{"compound": "ZrNiAl", "space_group": "P-62m", "system": "point defect Sc_Zr, site fraction 1/9", "method": "r2SCAN meta-GGA", "substitutional energy [eV]": 0.0}
{"compound": "CuIn4AlSe8", "space_group": "P-42m", "method": "optB88-vdW", "bulk modulus B_0 [GPa]": 33}
{"compound": "silicon dichloride", "space_group": "Pnma", "system": "point defect P_Si, site fraction 1/8", "method": "DFT-LDA", "remark": "doubtful", "total spin magnetic moment of the cell [μ_B]": 0.204, "maximum site-projected spin moment [μ_B]": 0.016}
{"compound": "AuAlS2 (10-10)", "space_group": "R-3m", "system": "film thickness 10.2 Å", "method": "optB88-vdW", "conduction band minimum below the vacuum level [eV]": 5.9}
{"compound": "Pb3SnS4", "space_group": "Amm2", "system": "neutral S-on-Pb antisite (site 1 of 2), 24-atom cell", "method": "HSE06 hybrid DFT", "remark": "doubtful", "theoretical largest spacing between adjacent energy levels near the Fermi level [eV]": 0.579}
{"compound": "calcium zinc oxysulfide", "space_group": "P63mc", "method": "r2SCAN+D3(BJ)-ATM", "theoretical bandgap [eV]": 3.3, "observed": "band gap 4.27 eV (powder, diffuse reflectance)"}
{"compound": "MgLa2SiO6", "space_group": "I4/m", "method": "r2SCAN meta-GGA", "effective mass of electrons [m_0]": 0.59}
{"compound": "Zr2TiN", "space_group": "Immm", "system": "(100) surface, 6.6 Å film", "method": "HSE06 hybrid DFT", "average DOS within approximately ±0.2 eV of the Fermi level [states/eV per atom]": 0.694}
{"compound": "Sc2ZrNiCu2AlGa2", "space_group": "Amm2", "method": "r2SCAN meta-GGA", "average DOS within approximately ±0.4 eV of the Fermi level [states/eV per atom]": 0.625}
{"compound": "MgSc3Au2", "space_group": "P4/mmm", "system": "neutral point defect Au_Sc (14-fold site), 54-atom supercell", "method": "HSE06 hybrid DFT", "average DOS within approximately ±0.4 eV of the Fermi level [states/eV per atom]": 0.538}
{"compound": "MgPdGa", "space_group": "P-6m2", "system": "neutral Pd vacancy, 36-atom cell", "method": "r2SCAN meta-GGA", "mean radial displacement of the defect's first coordination shell (positive outward) [Å]": -0.055, "maximum change in position of a host atom [Å]": 0.055}
{"compound": "TiMoS2Te2", "space_group": "P-6m2", "system": "neutral point defect V_S, 24-atom supercell", "method": "r2SCAN+rVV10", "average DOS within approximately ±0.4 eV of the Fermi level [states/eV per atom]": 0.454, "total spin magnetic moment of the cell [μ_B]": 0.001, "maximum site-projected spin moment [μ_B]": 0.000}
{"compound": "In5NP2Sb2 (11-20)", "space_group": "R3m", "system": "film thickness 4.2 Å", "method": "HSE06 hybrid DFT", "theoretical bandgap [eV]": 2.1}
{"compound": "L12 PdCu3", "space_group": "Pm-3m", "system": "Mg substituting for Pd, 1 in 8", "method": "BEEF-vdW", "remark": "doubtful", "average DOS within approximately ±0.4 eV of the Fermi level [states/eV per atom]": 0.298}
{"compound": "SrCaTe4 (1 0 0)", "space_group": "P4/nbm", "system": "film thickness 3.4 Å", "method": "DFT (PBEsol)", "conduction band minimum below the vacuum level [eV]": 3.9}
{"compound": "TaTcIrAl", "space_group": "F-43m", "system": "(110) surface, 13.1 Å film", "method": "HSE06 hybrid DFT", "workfunction [eV]": 4.6}